Calculated properties

compound	symmetry	case	theory	theoretical bandgap [eV]	measured
In$_{2}$Ga$_{3}$P$_{4}$As	#8	+2% uniaxial strain along [100]	MS-PBEl	0.99	-
Ba2Bi2O7	C2/m	-	revTPSS	1.36	-
In3BN2P2	P3m1	-	DFT-HSE06	0.00	-
Ca$_{2}$ZrTiO$_{6}$	#123	-	DD-r2SCANH	3.67	-
Pb$_{2}$LaBiO$_{6}$	#12	-	r2SCANh	2.61	-
Pd6AuCu	P4/mmm	-	HISS+SOC	0.00	-
ordered Ta$_{1.5}$Nb$_{0.5}$O$_{5}$	#8	-	GW (G0W0@PBEsol)	3.22	-
Sr2Ga2Bi	Cmmm	+3% biaxial strain in the (001) plane	HSEsol+SOC	0.00	-
rock-salt strontia	-	-	DD-r2SCANH	5.86	band gap = 5.7 eV
Ga$_{2}$SnTe	#122	-	MS2	0.15	-
wurtzite GeC	P63mc	-	GLLB-SC	3.63	-
α-BaCu$_{2}$Se$_{2}$	-	+3% biaxial strain in the (001) plane, other dimensions held	DFT-HSE06	1.63	BaCu2Se2 (Pnma): optical gap = 1.8 eV (roughly, at room temperature, by optical transmission and diffuse reflectance, on a polycrystal)